Calculated properties

ilmenite-type CoTiO3 by revPBE (remark: without LO-TO splitting) => highest-frequency Γ mode without LO–TO splitting 629 cm-1 [experiment: highest zone-centre phonon 693 cm⁻¹ (ilmenite, single crystal, 300 K, polarized Raman scattering)]
NbFeSb in F-43m, cubic by MS2 => formation energy per atom -0.31 eV atom⁻¹